AgCN (R3m): theory against experiment

Formation energy
- calculated, DFT (r2SCAN): 0.469 eV/atom
- calculated, r2SCAN+D4: 0.476 eV/atom
- calculated, r2SCAN+rVV10: 0.491 eV/atom
- calculated, HSE06+D3: 0.564 eV/atom
- expt.: 146 kJ/mol, or 0.5044 eV/atom (formation enthalpy, 298 K)
- expt.: 33.4 kcal/mol, or 0.483 eV/atom (formation enthalpy)
- expt.: 146 kJ/mol, or 0.504 eV/atom (formation enthalpy, trigonal, 298 K)

Static dielectric constant
- calculated, DFT (r2SCAN): 4.9
- calculated, r2SCAN and r2SCAN+rVV10: 6.09
- expt.: 5.6 (293 K)
- expt.: 6.1 (powder, 225 K, dielectric spectroscopy up to 1 GHz)
- expt.: 5.57

Lattice constant c
- calculated, r2SCAN+D3(BJ): 5.238 Å
- calculated, HSE06+D3: 5.237 Å
- expt.: 5.291 Å (powder, 10 K, neutron diffraction)
- expt.: 5.27 Å (R3m)
- expt.: 5.257 Å (trigonal)

Density
- calculated, HSE06+D3: 3.683 g/cm³
- calculated, r2SCAN+D3(BJ): 4.394 g/cm³
- calculated, r2SCAN+rVV10: 4.43 g/cm³
- calculated, DFT (r2SCAN): 4.07 g/cm³
- calculated, r2SCAN+D4: 4.32 g/cm³
- expt.: 3950 kg/m³, or 3.95 g/cm³ (298 K)
- expt.: 3.94 g/cm³ (298 K)
- expt.: 3.9 g/cm³

Lattice constant a
- calculated, r2SCAN+D3(BJ): 5.785 Å
- calculated, HSE06+D3: 6.319 Å
- expt.: 6.005 Å (trigonal)
- expt.: 5.99 Å (295 K)

Highest zone-center phonon (calculated without LO-TO splitting)
- calculated, DFT (r2SCAN): 2218 cm⁻¹
- calculated, r2SCAN+rVV10: 2211 cm⁻¹
- calculated, HSE06+D3: 2310 cm⁻¹
- calculated, rVV10: 2156 cm⁻¹
- expt.: 2164 cm⁻¹ (powder, infrared spectroscopy)